Computed values

Crystal & Space group & System & Method & Calculated bandgap [eV] & measured \\
\hline
B5O3N3 & Cc & - & hybrid DFT (HSE06) & 5.77 & - \\
Al$_{2}$Hf$_{3}$SiTa$_{2}$ & Cmcm, orthorhombic & - & hybrid DFT (HSE06) & 0.00 & - \\
FO$_{9}$ScSe$_{2}$Zr$_{5}$ & Pmm2, orthorhombic & - & DFT (r2SCAN) & 1.86 & - \\
GeSTe & P2$_{1}$/c, monoclinic & - & r2SCAN+rVV10 & 1.16 & - \\
CoGa$_{2}$O$_{6}$Ti & Ibca, orthorhombic & - & r2SCAN+U & 2.12 & - \\
Mg$_{4}$O$_{5}$V & R$\bar{3}$m, rhombohedral & - & hybrid DFT (HSE06) & 3.19 & - \\
C$_{4}$MnTi$_{3}$ & Pm$\bar{3}$m, cubic & - & DFT (r2SCAN) & 0.00 & - \\
La2V2Ge3 & Cmmm & - & DFT (r2SCAN) & 0.00 & - \\
Ba$_{5}$GeN$_{2}$ & Pm, monoclinic & non-spin-polarized & DFT (r2SCAN) & 0.00 & - \\
AlGaSe$_{2}$Te & Cc, monoclinic & - & G0W0 with spin-orbit coupling & 1.80 & - \\
S$_{6}$Sb$_{2}$Si$_{3}$ & I$\bar{4}$3m, cubic & - & DD-RSH-CAM with spin-orbit coupling & 2.24 & - \\
Cs2HgSnTe4 & I-42m & - & r2SCAN+rVV10 & 0.89 & - \\
Al$_{3}$GaN$_{4}$ & Pm, monoclinic & - & hybrid DFT (HSE06) & 4.95 & Al0.75Ga0.25N (alloy, wurtzite, P63mc): band gap 5.25 eV (film, 300 K, deep-UV photoluminescence) \\
AlMnScSe$_{4}$ & P3m1, trigonal & - & r2SCAN+rVV10 & 0.14 & - \\
Br$_{4}$MgRb$_{2}$ & I4/mmm, tetragonal & - & hybrid DFT (HSE06) & 5.04 & - \\
AuBiO$_{6}$Sc$_{2}$ & Imma, orthorhombic & - & r2SCAN+rVV10 & 1.43 & - \\
AlFe$_{2}$Ta & Cm, monoclinic & - & hybrid DFT (HSE06) & 0.00 & - \\
Bi$_{2}$O$_{2}$Pd$_{2}$Te & I4mm, tetragonal & - & hybrid DFT (HSE06) & 0.00 & - \\
B$_{2}$O$_{2}$S & I4$_{1}$/amd, tetragonal & - & r2SCAN+rVV10 & 3.87 & - \\
monoclinic AlSCl$_7$ (trichlorosulfonium tetrachloroaluminate) & Pc, No. 7 & - & hybrid DFT (HSE06) & 4.02 & - \\
Hf$_{2}$S$_{5}$ & Pbcn, orthorhombic & - & r2SCAN+rVV10 & 1.51 & - \\
AsGa & - & - & r2SCANh & 1.49 & band gap 1.42 eV (cubic, direct) \\
ScTa3N6 & Ia-3 & - & r2SCANh & 1.02 & - \\
Fe2GeO5 & I41/amd & - & hybrid DFT (HSE06) & 2.61 & - \\